Computed values

[r2SCAN] AuLa₂Rh₂ [P2/m]: volume per atom = 23.0 Å³ per atom
[SCAN] AuInZr [F-43m]: volume per atom = 22.1 Å³ per atom
[OFR2] Ag2CdI4 [I-42m], -2.4% biaxial strain in the (100) plane: volume per atom = 35.7 Å³ per atom
[r2SCAN] Ca₆OSn₂ [Fm-3m]: volume per atom = 26.5 Å³ per atom
[optB86b-vdW] AlC₂V₃ [P6₃/mmc]: volume per atom = 10.9 Å³ per atom
[PBEsol+D3] BrClMgO₂Sr₂ [I4mm]: volume per atom = 18.2 Å³ per atom
[PET-MAD-S 1.6 (machine-learned potential)] K₂SSb₂SeTe₂ [P1]: volume per atom = 36.5 Å³ per atom
[PET-OMat-S (machine-learned potential)] NiGeN2 [P63/mmc]: volume per atom = 10.5 Å³ per atom
[BEEF-vdW] AlCuW [Imma]: volume per atom = 13.7 Å³ per atom
[SCAN] ordered Sn₀.₅Si₀.₅O₂ [Cmmm], P = 15 GPa: volume per atom = 9.3 Å³ per atom
[r2SCAN] CaSeTe₃Zn₃ [R3m]: volume per atom = 30.3 Å³ per atom
[vdW-DF-C09] ordered Hg₀.₂Zn₀.₈Te [R3m]: volume per atom = 29.1 Å³ per atom
[OFR2] CdPt₅ [P4/mmm]: volume per atom = 15.6 Å³ per atom
[PET-OMAD-S (machine-learned potential)] In8As5Sb3 [R3m]: volume per atom = 30.6 Å³ per atom
[optB86b-vdW] Sr2CuO4 [I4/mmm], at 16 GPa: volume per atom = 11.8 Å³ per atom
[vdW-DF-cx] NbRh [P4/mmm]: volume per atom = 15.5 Å³ per atom; vs lab value: volume 15.38 Å³/atom (diffraction)